DFT results

crystal & space group & system & theory & remark & result & experiment \\
\hline
tetragonal germanium phosphide & - & - & LDA & - & density of states within about 0.2 eV of the Fermi level 0.209 states/eV per atom; mean Fermi velocity 14.54 10⁵ m/s & - \\
Cr₄GeC₂As & P6̄m2 & - & OFR2 & doubtful: it includes the strain energy of another functional's geometry & energy of formation -0.08 eV/atom & - \\
MgBi2O6 & P42/mnm & (001) surface, 14.7 Å film & HISS+SOC & - & computed band gap 2.55 eV & MgBi2O6 (P42/mnm): optical gap = 1.8 eV (at an unstated temperature, on a degenerate n-type polycrystal) \\
TaRu & - & (010) surface slab, around 10 angstroms thick, outermost ruthenium swapped out for copper & WC & - & work function 4.63 eV & - \\
HfZr₅In₆ & Immm & (0 0 1) surface, 6.6 Å thick film & HSE06 & doubtful: it includes the strain energy of another functional's geometry & surface energy 1.41 J/m2 & - \\
InAl₂N₃ & Cc & - & LDA & - & computed widest gap near the Fermi level 2.066 eV; computed gap between filled and empty levels 2.066 eV & - \\
SrPt2GaGe & P4/nmm & (100) surface, 6.5 Å film & PBEsol & - & computed band gap 0.00 eV & - \\
In₃GaSe₂S₂ & P3m1 & neutral In vacancy (V_{In}) (site 2 of 6), periodic cell with 48 atoms & rVV10 & doubtful: the moment doesn't fit the electron count, so bands are partly filled on this k-mesh & net spin moment of the cell 0.778 μB; largest spin moment on one atom 0.163 μB & - \\